When ZrSiTe (space group P4/nmm) is calculated with DFT-PBEsol, the bulk modulus K is 74 GPa. In the lab, it shows a bulk modulus of 40.9 GPa (single crystal, high-pressure single-crystal X-ray diffraction).